DFT results

- HfCoSn (P-62m, No. 189): PET-OMat-S (machine-learned potential) E_f -0.4 eV/atom
- La2InO2 (I4/mmm, No. 139): v2-sregTM theoretical VBM–CBM gap 0.0 eV
- HfTe2 (hafnium(IV) telluride) (P-3m1, No. 164): GGA-PBEsol N(E) within ~0.2 eV of EF 0.316 states/eV per atom, average band velocity magnitude at EF 5.206 10⁵ m/s
- WNi4Al3 (I4/mmm), -2% uniaxial strain along [001]: PBEsol+DMFT highest long-lived on-site d-electron moment in the paramagnetic (PM) phase 0.048 Bohr magnetons, largest equal-time local magnetic moment of any d shell 0.987 Bohr magnetons, mass enhancement m*/m 1.164
- HfNb3Co8Cu4 (Pm-3m, No. 221): SevenNet-l3i5 (machine-learned potential) GH 50.53 GPa, VRH Young's modulus 140.5 GPa, elastic modulus C11 237.9 GPa, elastic modulus C12 201.2 GPa, elastic modulus C44 96.66 GPa, Poisson's ratio νH in the Hill approximation 0.390
- CsCl-type PdIn, ε_biax = +3% in the (111) plane: vdW-DF-cx (remark: doubtful) average band velocity magnitude at EF 9.645 10⁵ m/s, E_strain 17.89 meV/atom
- Ga7AlN4P4 (P3m1), +2.25% shear strain between [0001] and [11-20]: OFR2 E_strain 1.309 meV/atom, shear stress τ 1.172 GPa
- FeNi2Al4 (I4/mmm, No. 139): MACE-MPA-0 (machine-learned potential) K0 140 GPa
- CoCu6 (R-3m, No. 166): MACE-MPA-0 (machine-learned potential) elastic modulus C44 42.30 GPa, Poisson's ratio νH in the Hill approximation 0.333, polycrystalline longitudinal elastic wave velocity vl 4.813 km s⁻¹, polycrystalline transverse sound velocity 2.408 km s⁻¹, elastic Debye temperature θD 352.7 K
- antifluorite dipotassium hexabromoosmate: GGA-PBEsol mean atomic volume 29 Å³ per atom; vs expt.: volume = 30.35 Å³/atom (diffraction)
- V2TiTa2C5 (R3m): rMS-RPBEl E_f -0.6 eV/atom
- FeCoAl2 (I4/mmm, No. 139): HSE06 theoretical VBM–CBM gap 0.0 eV